Calculated properties

Calculations on ordered Hf₀.₇₅Zr₀.₂₅O₂ (I4̄2m) with r²SCAN yield a r2SCAN electronic dielectric constant of 4.81. With r²SCAN, we obtain for K2BeSe2 (Ibam) a r2SCAN electronic dielectric constant of 3.77. With r²SCAN, we obtain for KGaTe₂ (I4̄2d) a r2SCAN electronic dielectric constant of 6.00. Calculations on Ba3SrNb2O9 (P63/m) with r²SCAN yield a r2SCAN electronic dielectric constant of 3.83. With r²SCAN, we obtain for half-Heusler LiAlSi a r2SCAN electronic dielectric constant of 13.26. Calculations on CdAlSbTe (R3m) with r²SCAN yield a r2SCAN electronic dielectric constant of 9.03. Calculations on CdInAsS (R3m) with r²SCAN yield a r2SCAN electronic dielectric constant of 8.55. With r²SCAN, we obtain for ordered GaSe₀.₅S₀.₅ (P3̄m1) a r2SCAN electronic dielectric constant of 6.29. Experiment gives GaSe0.5S0.5 (alloy, P63/mmc) an electronic permittivity of 6.21 (single-oscillator fit of optical refractive index). Calculations on Na2ZnSnS4 (I-4) with r²SCAN yield a r2SCAN electronic dielectric constant of 4.33. With r²SCAN, we obtain for Zn3In2Te6 (C2) a r2SCAN electronic dielectric constant of 8.42. Calculations on LaOSe (Cmce) with r²SCAN yield a r2SCAN electronic dielectric constant of 6.69. With r²SCAN, we obtain for Ca2Ta2O7 (C2/m) a r2SCAN electronic dielectric constant of 3.20. With r²SCAN, we obtain for LiNbO3-type ZnSnO3 (R3c) a r2SCAN electronic dielectric constant of 4.32. Calculations on SrAl2As2O7 (R32) with r²SCAN yield a r2SCAN electronic dielectric constant of 2.94. With r²SCAN, we obtain for Ag₂MgSiTe₄ (I4̄2m) a r2SCAN electronic dielectric constant of 8.00. With r²SCAN, we obtain for ordered In₀.₂₅Al₀.₇₅Te (P6₃mc) a r2SCAN electronic dielectric constant of 6.92. With r²SCAN, we obtain for MgCd₂Se₃ (Cmc2₁) a r2SCAN electronic dielectric constant of 5.46. Calculations on CaPbTeO₆ (P312) with r²SCAN yield a r2SCAN electronic dielectric constant of 3.78. With r²SCAN, we obtain for AgGa₃As₂Se₂ (P4̄m2) a r2SCAN electronic dielectric constant of 9.75. With r²SCAN, we obtain for YWB₄ (Pbam) a r2SCAN electronic dielectric constant of 29.27. Calculations on Ti₃SnO₈ (Immm) with r²SCAN yield a r2SCAN electronic dielectric constant of 6.05. Calculations on ordered MgTe₀.₇₅S₀.₂₅ (P4̄m2) with r²SCAN yield a r2SCAN electronic dielectric constant of 4.79. With r²SCAN, we obtain for double perovskite La₂MgTiO₆ a r2SCAN electronic dielectric constant of 4.81. Calculations on Sc2Ti2O7 (Fd-3m) with r²SCAN yield a r2SCAN electronic dielectric constant of 5.89.